DFT results

When Rb2SnBr6 (space group Fm-3m) (on the lattice of Rb2SnI6) is calculated with r²SCAN, the calculated minimum vertical band gap is 2.057 eV.
When La3Ru8B6 (space group Fmmm, orthorhombic) (+5.4% shear strain between [100] and [001]) is calculated with r²SCAN, the calculated electronic band gap is 0.00 eV. Experimentally, unstrained La3Ru8B6 (Fmmm) has a band gap of 0 eV (a metal, no gap).
When ε-CoSi (-4.5% biaxial strain in the (001) plane) is calculated with GFN1-xTB (tight binding), the softest optical mode frequency at q = 0 (negative if unstable) is 148.8 1/cm.
When ordered Sn0.5Si0.5O2 (space group P321, trigonal) (on the lattice of GeSiO4) is calculated with r²SCAN, the ⟨dNN⟩ is 1.709 angstrom and the average distance from the Sn site to its 4 nearest neighbors is 1.898 angstrom.
We ran MACE-MPA-0 (machine-learned potential) on Ag2Ni3Sn2 (space group C2/m) (-2.4% biaxial strain in the (001) plane) and found that its volume per atom is 17.4 Å^3/atom.
When CrTiCN (space group Cm, monoclinic) (+3.6% biaxial strain in the (001) plane) is calculated with GGA-PBEsol, the average DOS within approximately ±0.4 eV of the Fermi level is 0.355 states/eV per atom, the maximum site-projected spin moment is 1.673 μB and the average in-plane stress (tensile positive) is 19.36 GPa.
When ScAlO3 (space group R32, rhombohedral) is calculated with GGA-PBE, the calculated electronic band gap is 4.40 eV.
When YAgO2 (space group P-6m2) (started as P3m1) is calculated with GGA-PBEsol (remark: doubtful: it includes the strain energy of another functional's geometry), the energy relative to the P-6m2 phase is 0.35 meV per atom.
We ran PET-OMat-S (machine-learned potential) on LaAlTa2S8 (space group Cm) and found that its volume per atom is 24.2 Å^3/atom.
When GeSnO4 (space group Cmmm) is calculated with AM05 (remark: without LO-TO splitting), the maximum zone-center phonon frequency (no LO-TO splitting) is 753 1/cm.
When cubic perovskite LaScO3 (space group Pm-3m) is calculated with GW (G₀W₀@PBE), the calculated minimum vertical band gap is 3.541 eV. When LaScO3 (Pnma) is measured, the band gap is 6.0 eV (onset of optical conductivity).
When SnGeCO (space group R3m) is calculated with GGA-PBE (remark: doubtful: the gap is so narrow that the bands may be inverted), the electron effective mass is 0.23 m₀.